## Pd (space group Fm-3m), +1.6% biaxial strain in the (110) plane, other dimensions held
WC results
density of electronic states g(E) within roughly 0.2 eV on either side of the Fermi level: 2.371 states/eV per atom
Fermi velocity averaged over the Fermi surface: 2.782 10⁵ m/s
polarization-averaged intraband plasma energy: 7.056 eV
directionally averaged resistivity–mean free path product: 4.304 10⁻¹⁶ Ω m²
observed: unstrained Pd (Fm-3m): plasma energy = 5.46 eV (Drude fit by eye to infrared optical constants)

## Re (space group #223)
DFT (LDA) results
density of electronic states g(E) within roughly 0.2 eV on either side of the Fermi level: 0.982 states/eV per atom

## TiGe (space group #71)
TASK results
density of electronic states g(E) within roughly 0.2 eV on either side of the Fermi level: 0.702 states/eV per atom

## In2Al3As3Bi2 (space group Imm2)
vdW-DF-cx results
density of electronic states g(E) within roughly 0.2 eV on either side of the Fermi level: 0.078 states/eV per atom

## NbMoSi4 (space group C2/m), at 1.5 GPa
r²SCAN+D3(BJ) results
density of electronic states g(E) within roughly 0.2 eV on either side of the Fermi level: 0.260 states/eV per atom

## Ti2RuSi2 (space group Immm), -0.8% biaxial strain in the (001) plane
TM results
density of electronic states g(E) within roughly 0.2 eV on either side of the Fermi level: 0.625 states/eV per atom
E(ε) − E(0): 2.942 meV/atom
average in-plane stress (σxx + σyy)/2 (tensile > 0): -3.811 GPa

## NbWSiC3 (space group #156), (10-10)-plane biaxial strain: -1.6%
r²SCAN-L results
density of electronic states g(E) within roughly 0.2 eV on either side of the Fermi level: 0.422 states/eV per atom
E(ε) − E(0): 9.249 meV/atom
average in-plane stress (σxx + σyy)/2 (tensile > 0): -7.290 GPa

## Ba2IrCu (space group #160), (0001)-plane biaxial strain: -0.75%
DFT (r2SCAN) results
density of electronic states g(E) within roughly 0.2 eV on either side of the Fermi level: 0.516 states/eV per atom
E(ε) − E(0): 1.197 meV/atom
average in-plane stress (σxx + σyy)/2 (tensile > 0): -0.734 GPa

## HfPd2Si (space group #194), with the lattice vectors of HfPd2Al
HISS results
density of electronic states g(E) within roughly 0.2 eV on either side of the Fermi level: 0.452 states/eV per atom

## ZrTa2C (space group #65)
vdW-DF-cx results
density of electronic states g(E) within roughly 0.2 eV on either side of the Fermi level: 0.499 states/eV per atom
Fermi velocity averaged over the Fermi surface: 3.725 10⁵ m/s

## HfZrTi2P2 (space group #107)
hybrid DFT (HSE06) results
density of electronic states g(E) within roughly 0.2 eV on either side of the Fermi level: 0.334 states/eV per atom

## Ni2C (space group I4/mcm), at 8 GPa
DFT (LDA) results
density of electronic states g(E) within roughly 0.2 eV on either side of the Fermi level: 0.345 states/eV per atom

## Hf2Mo (space group #63)
DFT-PBEsol results
density of electronic states g(E) within roughly 0.2 eV on either side of the Fermi level: 1.159 states/eV per atom

## Ba3MgO (space group Pm-3m)
DFT-PBEsol results
density of electronic states g(E) within roughly 0.2 eV on either side of the Fermi level: 1.016 states/eV per atom
G_VRH: 13.06 GPa
VRH-averaged elastic modulus E: 34.19 GPa
elastic stiffness coefficient c11: 39.03 GPa
elastic stiffness coefficient c12: 25.27 GPa
elastic stiffness coefficient c44: 20.02 GPa

## RbLiCdF6 (space group #149)
TASK results
remark: doubtful: a missing or small moment may come from starting with too little spin, or none
density of electronic states g(E) within roughly 0.2 eV on either side of the Fermi level: 1.142 states/eV per atom

## Ta2MoIr (space group Fm-3m)
DFT (r2SCAN) results
density of electronic states g(E) within roughly 0.2 eV on either side of the Fermi level: 0.667 states/eV per atom
Fermi velocity averaged over the Fermi surface: 4.349 10⁵ m/s